Calculated properties

## TiGa [Amm2]
MS-PBEl results
remark: doubtful: it includes the strain energy of another functional's geometry
ΔE relative to P4/mmm: 76.30 meV atom⁻¹

## tetragonal AgSc$_3$As$_2$Se$_2$ [P$\bar{4}$m2, tetragonal]
SevenNet-l3i5 (machine-learned potential) results
elastic stiffness constant C$_{44}$: 10.02 GPa
ν (Hill average): 0.412
longitudinal wave speed c$_L$ in a polycrystal: 3.709 km/s
S-wave velocity of the polycrystalline material: 1.432 km/s
Debye temperature (elastic): 157.9 K

## orthorhombic La$_2$ZnCd [Pmm2, orthorhombic]
PET-MAD-S 1.6 (machine-learned potential) results
Voigt–Reuss–Hill shear modulus: 11.92 GPa
Young's modulus (Voigt–Reuss–Hill average): 32.07 GPa
ν (Hill average): 0.345
longitudinal wave speed c$_L$ in a polycrystal: 2.724 km/s
S-wave velocity of the polycrystalline material: 1.324 km/s
Debye temperature (elastic): 146.2 K

## orthorhombic CsYZnSe$_3$ [Cmcm, orthorhombic]
r2SCAN50 results
mean atomic volume: 30.3 Å^3/atom
experiment: volume = 29.82 Å³/atom (153 K, diffraction)